Computed values

| Crystal | Symmetry | Case | Method | Remark | Result | expt. |
|---|---|---|---|---|---|---|
| ZrHfO4 | P-4m2 | +2% biaxial strain in the (001) plane | DFT (PBE) | - | unit-cell edge length a 3.678 Å; length of lattice vector c 5.217 Å; D$_{calc}$ 7.854 g/cm^3; mean nearest-neighbour distance 2.091 Å; minimum distance from Hf to its nearest neighbors 2.086 Å; d$_{max}$ from Hf to its first coordination shell 2.086 Å | - |
| In$_{2}$AsSb | R$\bar{3}$m, #166 | +2% (10$\bar{1}$0) biaxial strain | DFT (PBE) | - | length of lattice vector c 21.97 Å; D$_{calc}$ 6.583 g/cm^3; mean nearest-neighbour distance 2.926 Å; minimum distance from In to its nearest neighbors 2.860 Å; d$_{max}$ from In to its first coordination shell 3.135 Å; relative change in the (10$\bar{1}$0) interplanar spacing -2.164 % | - |
| CdMnS$_{2}$ | Cm, #8 | - | PET-OMat-S+D3(BJ) (machine-learned potential) | - | volume per atom 23.1 A^3/atom | - |
| TiSn$_{3}$S$_{4}$Se$_{4}$ | C2/m, #12 | -2.4% [001] uniaxial strain | r2SCAN meta-GGA | - | unit-cell edge length a 12.60 Å; b lattice parameter 7.711 Å; length of lattice vector c 7.147 Å; D$_{calc}$ 4.819 g/cm^3; mean nearest-neighbour distance 2.555 Å; minimum distance from S to its nearest neighbors 2.453 Å | - |
| CaMg$_{2}$Bi$_{2}$ | P$\bar{3}$m1, #164 | - | r²SCAN+D3(BJ) | - | electron effective mass m* 0.29 m_0 | - |
| Ba$_{2}$ZnBi$_{2}$ | Ibam, #72 | +3% (010) biaxial strain | PBEsol+D3(BJ) | - | volume per atom 36.4 A^3/atom | unstrained Ba2ZnBi2 (Ibam): volume 36.96 Å³/atom (200 K, diffraction) |
| Ti$_{2}$SnO$_{6}$ | C2, #5 | +1% (001) biaxial strain | DFT (PBEsol) | doubtful | direction-averaged hole mass m$_{h}$ (harmonic mean) 4.588 m_0 | - |
| Y3LuO6 | R3 | +2.4% biaxial strain in the (0001) plane | DFT (PBEsol) | - | calculated E$_{gap}$ 3.87 eV | - |
| CdI$_{2}$ | - | sheet, +1.5% in-plane biaxial strain | DFT (PBEsol) | - | EA 3.90 eV | - |
| LuYOsZn | F-43m | - | DFT (PBEsol) | - | elastic stiffness c44 56.22 GPa; VRH Poisson's ratio 0.327; isotropic aggregate V$_{P}$ 3.934 km/s; isotropic aggregate V$_{S}$ 1.994 km/s; elastic Debye temperature θ$_{D}$ 247.7 K | - |
| ZrHfN2 | Pmmn | - | DFT-LDA | - | D(E) averaged from about 0.2 eV below to about 0.2 eV above E$_{F}$ 0.269 states/eV per atom | - |
| MgCd2ZnO4 | P3m1 | -1.5% biaxial strain in the (11-20) plane | DFT (PBE) | - | direction-averaged hole mass m$_{h}$ (harmonic mean) 0.333 m_0; E(ε) − E(0) 2.957 meV per atom; average in-plane stress (σ$_{xx}$ + σ$_{yy}$)/2 (tensile > 0) -2.013 GPa | - |
| cubic LaAlO$_{3}$ | - | - | DFT (PBEsol) | doubtful: it includes the strain energy of another functional's geometry | heat of formation -3.41 eV per atom | LaAlO3 (perovskite, R-3c): formation enthalpy -1801.6 kJ/mol (298 K) |
| Ni$_{2}$InSn | P4mm, #99 | pressurized to 4 GPa | PET-OMat-S (machine-learned potential) | - | volume per atom 16.2 A^3/atom | - |
| GaSbSe$_{2}$Te | - | sheet, +1.5% in-plane biaxial strain | DFT (PBEsol) | - | E(ε) − E(0) 3.109 meV per atom; average in-plane stress σ$_{2D}$ (+ tensile, − compressive) 1.335 N/m | - |
| cubic LaFeO$_{3}$ | - | pressurized to 6 GPa | DFT (PBE) | - | unit-cell edge length a 3.819 Å; D$_{calc}$ 7.236 g/cm^3; mean nearest-neighbour distance 2.068 Å; minimum distance from Fe to its nearest neighbors 1.910 Å; d$_{max}$ from Fe to its first coordination shell 1.910 Å; volume change -3.810 % | LaFeO3 (orthorhombic perovskite, Pbnm setting, Pnma) at ambient pressure: density 6.656 g/cm³ (X-ray density) |
| Bi$_{3}$SbSe$_{6}$ | - | sheet | r2SCAN meta-GGA | doubtful | EA 4.94 eV | - |
| Cs₂LiSbI₆ | Fm3̄m, no. 225 | -0.75% biaxial strain in the (001) plane | PBE+D4 | - | calculated minimum direct band gap 2.043 eV | - |
| BeTeO$_{4}$ | I$\bar{4}$, #82 | strained +1.8% in shear between [100] and [001] | CHGNet 0.3.0 (machine-learned potential) | - | E(ε) − E(0) -0.014 meV per atom; shear stress 0.054 GPa | - |
| Sm$_{2}$Hf$_{2}$O$_{7}$ | Fd$\bar{3}$m, #227 | - | DFT (PBE) | - | D$_{calc}$ 8.453 g/cm^3; mean nearest-neighbour distance 2.147 Å; unit-cell edge length a 10.65 Å; avg. NN distance at the Sm site (8 neighbors) 2.512 Å | a = 10.584 Å (polycrystal, 295 K, synchrotron X-ray diffraction) |
| Ga$_{4}$Sb$_{3}$Bi | P$\bar{4}$m2, #115 | - | DFT (PBE) | - | D$_{calc}$ 5.747 g/cm^3; mean nearest-neighbour distance 2.708 Å; unit-cell edge length a 4.441 Å; length of lattice vector c 12.50 Å; avg. NN distance at the Sb site (4 neighbors) 2.701 Å | - |
| MnAs | P63/mmc | - | revTPSS | - | D(E) averaged from about 0.2 eV below to about 0.2 eV above E$_{F}$ 0.626 states/eV per atom; spin polarisation in the vicinity of the Fermi level -24.58 %; largest local magnetic moment (spin contribution) 2.805 μ_B | ordered moment 3.5 μB (NiAs type, powder, for Mn, 130 K, magnetic form factor extrapolated to zero scattering vector, neutron diffraction) |
| rock salt CdO | - | pressurized to 16 GPa | DFT (PBE) | - | D(E) averaged from about 0.2 eV below to about 0.2 eV above E$_{F}$ 0.030 states/eV per atom | - |
| 2H-WSe2 | P63/mmc | -2.4% uniaxial strain along [0001] | PBE+D3(BJ) | - | average transverse strain 0.167 % | - |